First-principles data

With rev-vdW-DF2, we obtain for the reaction MoO(acac)2(OH)* → MoO2(acac)2* + H* on Mo(110) (acac: acetylacetonate) (remark: this method puts whole depositions too far uphill) a ΔE_r (each adsorbed species calculated separately) of -0.15 eV.
Calculations on CF(ads) on clean Co(0001) (undissociated, 1.19 molecules/nm²) with rev-vdW-DF2 yield a shortest bond from adsorbate C to surface Co of 1.87 Å.
With harmonic transition-state theory on r2SCAN+rVV10//rev-vdW-DF2, we obtain for SiH* → H* + Si* on Si-terminated tetragonal MoSi2(112) (remark: the same calculation in rev-vdW-DF2 missed its lab check on barriers; the saddle is mainly another motion than the bond's breaking) a log10(k_rev/s⁻¹) at 300 °C, per site at unit coverages of 5.6.
With RPBE on rescaled r2SCAN geometries, we obtain for a free-standing 1.09 nm thick (110) film of cubic Ir (space group #225) (8-atomic-layer slab, ordered Cl adsorption on the top side at a coverage of 9.5 × 10¹⁴ atoms/cm², conduction along [1-10] at 300 K) (remark: not checked against measurements; functionals differ widely on its moments; the adsorbed atoms are so close that they probably repel and overlap) a Sharvin conductance per unit width with E_F shifted by -0.2 eV of 18.3 G₀/nm, a Sharvin conductance per unit width with E_F shifted by -0.1 eV of 18.1 G₀/nm, a Sharvin conductance per unit width with E_F shifted by +0.1 eV of 21.4 G₀/nm and a Sharvin conductance per unit width with E_F shifted by +0.2 eV of 21.3 G₀/nm.
Calculations on the gas-phase electron-impact dissociative ionization HfCl3(OH) + e⁻ → OH⁺ + HfCl3 + 2e⁻ with PBE0-D3(BJ)//ωB97X-D3(BJ) (remark: not checked against measurements) yield a thermochemical threshold at 0 K of 18.58 eV.
Calculations on monoclinic Al9Rh2 (space group #14) (r2SCAN-optimized geometry with lattice parameters a < b < c) with r2SCAN + spin-orbit coupling yield a constant-mean-free-path ρλ (harmonic mean over the three principal axes) of 25.8 ×10⁻¹⁶ Ω m².
With transition-state theory on r2SCAN+rVV10, we obtain for the reaction Si-H + H2 → Si-H + H2 of one molecule with one Si-H bond in non-crystalline SiC hydrogenated to 42 at.% H (cell formula Si40C44H60) (for one reaction site picked to give a low-energy product, where H bonded to 1 Si is displaced from Si bonded to 1 H and 3 C, breaking a 1.5 Å bond) (remark: not checked against measurements; the glass is a bond-switching model; other bonds change too; no tunnelling or back reaction) a log10 prefactor (s⁻¹, incl. ZPE term, 900 °C) of 10.6.
With HSE06-D3(BJ)//r2SCAN+rVV10, we obtain for the reaction O-[C3H9Si]* + MoO2Cl2 → O-MoO2Cl* + [C3H9Si]Cl at a full inhibitor layer of (dimethylamino)trimethylsilane (bound by SiMe3(NMe2) + H* → SiC3H9* + C2H7N; 3.0 per nm²), less one molecule per cell, on hydroxylated monoclinic ZrO2(-111) with 4.5 bridging OH nm⁻² (1.33 nm² supercell) (remark: not checked against measurements) a transition-state energy relative to the separated reactants of -0.64 eV, an activation energy from the adsorbed state of 1.62 eV, a reaction energy with the products still adsorbed, referenced to the separated reactants of -2.20 eV and a ΔE_r for non-interacting reactants going to non-interacting products of -1.13 eV.
Calculations on imidazole adsorbed on amorphous Si2N2O with 1.7 NH2, 3.4 OH and 3.4 NH per nm² (undissociated, 0.85 molecules/nm²) with RPBE-D3//r2SCAN+rVV10 (remark: not checked against measurements; one small patch, and a learned potential made the glass; the surface is metastable, as it has a lower form) yield an adsorption energy E_ads (negative = exothermic) of -0.72 eV.
With r2SCAN+rVV10//rev-vdW-DF2, we obtain for a (110)-oriented surface of cubic Al2Pt (space group #225) (remark: not checked against measurements) a vacuum work function of 4.63 eV.
Calculations on the reaction N-H* + Ru(EtCp)2 → N-Ru(EtCp)* + EtCpH (Ru(EtCp)2 = bis(ethylcyclopentadienyl)ruthenium) at a full inhibitor layer of dichlorodimethylsilane (bound by SiMe2Cl2 + H* → SiC2H6Cl* + HCl; 2.6 per nm²) on amorphous Si3N4 with surface densities of 4.3 NH2 and 4.3 NH per nm² (1.16 nm² slab cell, gas phase at 10 Pa) with transition-state theory on rev-vdW-DF2//r2SCAN+rVV10 (remark: not checked against measurements; a higher saddle may lie on the way; an unconfirmed saddle; its edge-sharing tetrahedra may be unusually reactive; one patch of a glass that a learned potential made; the separated products may be too high; the slab has a lower form; with estimated vibrations) yield a log10 of the net rate per site in s⁻¹ at 150 °C, ignoring competing reactions of -41.4, a log10 of the net rate per site in s⁻¹ at 250 °C, ignoring competing reactions of -33.7 and a log10 of the net rate per site in s⁻¹ at 350 °C, ignoring competing reactions of -28.5.
With DFT-r2SCAN, we obtain for an O atom (of a hydroxyl; neighbours Ga at 1.88 Å (which has 4 O), Ga at 2.00 Å (5 O); H at 0.975 Å; 0.97 Å from the defect) at interstitial H (charge -1; as a hydroxyl; nearest metals Ga at 2.4 Å, Ga at 2.6 Å, Ga at 2.6 Å, Ga at 2.8 Å and Zn at 2.8 Å) in gallium zinc oxide (amorphous, 5 Ga per 1 Zn) (remark: such values missed their lab check; a learned potential made the glass; it may ionize in a larger cell; metals trap two of the electrons, and in HSE06 such forms are almost never as stable as charge +1; includes a lasting rearrangement of the glass) an oxygen-17 quadrupolar coupling C_Q of 7.07 MHz and an asymmetry η_Q of the quadrupole coupling tensor of 0.64.
With RPBE on rescaled r2SCAN geometries, we obtain for the W-H pair (W on Cu's site and interstitial H) in cubic Cu (space group #225) (108-site supercell, pair separation 1.88 Å, 4 common host neighbors, H coordinated by 5 Cu) (remark: not checked against measurements) a pair binding energy (positive when binding is favorable) of 0.198 eV.
Calculations on the point defect Cl_{O} in B1 MgO (charge +1, atom: O with 6 Mg at 1.94 to 2.13 Å, 4.3 Å from the defect) with r2SCAN ΔSCF (remark: such values missed their lab check) yield an E_B(O 1s) − E_B(O 1s, perfect crystal) of 0.53 eV, an initial-state term of ΔE_B(O 1s) (defective minus perfect crystal) of 0.48 eV and a screening contribution to the O 1s binding-energy shift with respect to the pristine crystal of 0.05 eV.
With r2SCAN+rVV10, we obtain for an N atom (bonded to 2 H and N) of intact adsorbed N2H4 on bare CoSi2(111), ending in a Si-Co-Si trilayer (coverage 0.91 per nm²) a d(N–H) of 1.02 Å, an internuclear distance of the nitrogen-nitrogen bond of 1.46 Å and a perpendicular height above the outermost heavy atom of the adsorbate-free substrate of 2.6 Å.
With r2SCAN molecular dynamics, we obtain for a recoiling N atom in hexagonal AlN (space group #186) (wurtzite, PKA bonded to 4 Al, 192-atom supercell at 0 K, recoil direction [0.19 0.81 -1 0.17], 14° from the direction to a bonded neighbor, impact parameter 0.4 Å with the Al atom 1.8 Å ahead) a largest single-atom E_kin excluding the struck atom, following a recoil of 11.9 eV of 5.6 eV, a largest single-atom E_kin excluding the struck atom, following a recoil of 14.3 eV of 7.0 eV, a largest single-atom E_kin excluding the struck atom, following a recoil of 17.2 eV of 8.6 eV, a largest single-atom E_kin excluding the struck atom, following a recoil of 20.6 eV of 10.6 eV, a largest single-atom E_kin excluding the struck atom, following a recoil of 24.8 eV of 13.1 eV and a largest single-atom E_kin excluding the struck atom, following a recoil of 29.7 eV of 16.0 eV.
Calculations on a Ga atom (bonded to 4 O; 3.71 Å from the defect) at an O vacancy holding one H (charge +1; as H on metal; the missing O was bonded to 1 Ga and 3 Zn; nearest metals Ga at 1.7 Å, Zn at 2.1 Å, Zn at 2.4 Å, Zn at 2.8 Å and Zn at 3.3 Å) in In-Ga-Zn oxide (amorphous, 1:3:6 metal atomic ratio) with DFT-r2SCAN (remark: such values missed their lab check; a learned potential made the glass) yield a quadrupole interaction constant C_Q of the ⁷¹Ga nucleus of 10.3 MHz and an asymmetry η_Q of the quadrupole coupling tensor of 0.34.
Calculations on a parallel-plate capacitor of wurtzite-type Al0.67Sc0.33N(0001) with both Pt(001) plates grounded (t_FE = 8 cation layers, ordered alloy (minority-cation zigzag chains), Pt (fcc) strained to the FE, abrupt interfaces, single domain) with r2SCAN+rVV10 (remark: this method missed its lab check; the electrode is strained by up to 5.8%; includes any change in the interface's bonding) yield a ferroelectric modulation of the electron barrier height (polarisation away from minus towards the electrode) of -0.20 eV, a ferroelectric modulation of the electron barrier height after scaling to a thick film (polarisation away from minus towards the electrode) of -0.20 eV and an effective screening length of -0.008 Å.
Calculations on the initial uptake of HfCl4 after the inhibitor bis(dimethylamino)dimethylsilane (100 Pa; a layer with a one-molecule gap in each cell wherever it stays, which leaves Co(0001) with none) on clean Co(0001) surface versus an a-SiO2 surface with 4.1 OH groups per nm² (precursor gas at 10 Pa) with transition-state theory on rev-vdW-DF2//r2SCAN+rVV10 (no better than guessing on published processes) (remark: this method missed its lab check on sticking probabilities; first steps on ideal surfaces, not a film's selectivity; one patch of a glass that a learned potential made; the slab has a lower form; this approach missed its lab check on selectivity; uptake on Co(0001) may be too high; uptake on SiO2 may be too high) yield a log10 of the uptake rate ratio of Co(0001) to SiO2 at 150 °C of 2.3 and a log10 of the uptake rate ratio of Co(0001) to SiO2 at 250 °C of 2.8.
Calculations on the gas-phase dissociation GeHMe3 → GeMe3 + H with PBE0-D3(BJ)//ωB97X-D3(BJ) (remark: not checked against measurements) yield a BDE at 0 K of 3.49 eV.
Calculations on the gas-phase dissociation Zn(vinyl)2 → Zn(vinyl) + C2H3 with CCSD(T)//ωB97X-D3(BJ) (remark: not checked against measurements) yield a BDE at 0 K of 3.63 eV.
Calculations on the electron-impact fragmentation of Si2H5Cl gas into the cation SiH3SiHCl⁺ and the atomic anion H⁻ (parent molecule: chlorodisilane) with CCSD(T)//ωB97X-D3(BJ) (remark: not checked against measurements) yield a thermochemical threshold at 0 K of 10.42 eV.
With DFT-r2SCAN, we obtain for orthorhombic Cd3Lu (space group #63) (unit cell chosen so that c < a < b) a cell length a of 7.135 Å, a cell length b of 10.550 Å and a c of 4.772 Å. In experiments on Cd3Lu (Cmcm), a = 7.14, b = 10.517, c = 4.771 Å (diffraction, on the paper's own axes).
Calculations on an O atom (neighbours Ga at 1.83 Å (which has 4 O), Ga at 1.88 Å (4 O), In at 2.09 Å (4 O); 2.98 Å from the defect) at an O vacancy (charge +1; the missing O was bonded to 1 In and 2 Ga; nearest metals Ga at 1.8 Å, In at 2.0 Å, Ga at 2.5 Å, Ga at 3.4 Å and Ga at 3.5 Å) in indium gallium oxide (amorphous, 1 In per 5 Ga) with DFT-r2SCAN (remark: not checked against measurements; a learned potential made the glass) yield an isotropic ¹⁷O hyperfine constant a_iso of -74.0 MHz, a ¹⁷O hyperfine coupling A_xx (smallest-magnitude principal value) of -62.0 MHz, an intermediate-magnitude principal value of the ¹⁷O hyperfine tensor of -63.0 MHz and a ¹⁷O HFC tensor principal value of greatest magnitude of -95.0 MHz.